A (11-20) slab of Li2CdZnP2 in R3m (4.2 Å film) was studied in PBE0@PBE, where its calculated Eg equals 2.81 eV.
Within PBEsol, the (10-10) surface of MnFeTe2 in P-3m1 (7.0 Å film) is found to have a calculated Eg of 0.00 eV.
Within PBE+D3(BJ), a (001) slab of rock-salt BaS in Fm-3m (19.3 Å film) is found to have a calculated Eg of 2.00 eV. In experiments on bulk BaS (rock salt, Fm-3m), the band gap is 3.8 eV.
YScAl2O6 in R32 was studied in r2SCAN, where its calculated Eg equals 4.58 eV.
A sheet of Sb2SeTe2 in R3m (1 layer) was studied in GLLB-SC, where its calculated Eg equals 1.47 eV. As measured, bulk Sb2SeTe2 (R-3m) has a band gap of 0.34 eV (296 K, optical transmission).
Within HSE06@PBE, In4AlGa3P8 in P3m1 is found to have a calculated Eg of 1.66 eV.
A (11-20) slab of CuPt-ordered AlGaAs2 (8.0 Å film) was studied in HSE06@PBE, where its calculated Eg equals 1.67 eV.
A (100) slab of theta-Al2O3 in C2/m (17.4 Å film) was studied in PBE, where its calculated Eg equals 4.21 eV. Measurements on bulk Al2O3 (θ, C2/m) find a band gap of 7.4 eV.
A (010) slab of Ge2SSe in Cm (5.8 Å film) was studied in HSEsol, where its calculated Eg equals 0.91 eV. In the lab, bulk Ge2SSe (alloy, Pnma) shows a band gap of 1.38 eV (polarised absorption and photoreflectance).
A two-dimensional (2D) nanosheet of Ge4Se3S was studied in PBE, where its calculated Eg equals 1.20 eV.
Within GW (G0W0@PBE), LiH in Fm-3m is found to have a calculated Eg of 4.79 eV.
The (010) surface of Ni2Cu3Al5 in Cm (8.0 Å film) was studied in PW91, where its calculated Eg equals 0.00 eV.
Within WC, Zr3Pd4Si2 in P-62m is found to have a calculated Eg of 0.00 eV.
The (11-20) surface of MgZnTe2 in P3m1 (6.6 Å film) was studied in PBEsol, where its calculated Eg equals 2.20 eV.
A (10-10) slab of GaAl5N6 in P31m (14.1 Å film) was studied in GLLB-SC, where its calculated Eg equals 5.39 eV.
Within WC, a (11-20) slab of WZ AlAs (4.0 Å film) is found to have a calculated Eg of 2.02 eV. Experimentally, bulk AlAs (zincblende, F-43m) has a band gap of 2.15 eV (298 K).
Within AM05, W2GeSi3 in Cmmm is found to have a calculated Eg of 0.00 eV.
Within PBEsol, Mn4Fe8CoNi3 in I4mm is found to have a calculated Eg of 0.00 eV.
Within HSE06@PBE, a (11-20) slab of MgSnSTe in R3m (18.3 Å film) is found to have a calculated Eg of 0.81 eV.
Within LDA, Y4HfZrSi2O14 in Cm is found to have a calculated Eg of 4.59 eV.
A two-dimensional (2D) nanosheet of SnPtSe4 in P2/m (1 layer) was studied in rev-vdW-DF2, where its calculated Eg equals 0.76 eV.
Within PBEsol+D3(BJ), Ba3Zn3P2TeO14 in P321 is found to have a calculated Eg of 2.80 eV.
A (100) slab of HfTiO4 in I-4m2 (7.8 Å film) was studied in PBEsol, where its calculated Eg equals 3.05 eV. When HfTiO4 (orthorhombic, Pbcn) is measured, the optical gap is 3.42 eV (film, as deposited, indirect allowed transition, XPS Hf:Ti 0.48:0.52, optical absorption).
ScInAl2O6 in R3 was studied in HSE06, where its calculated Eg equals 5.32 eV.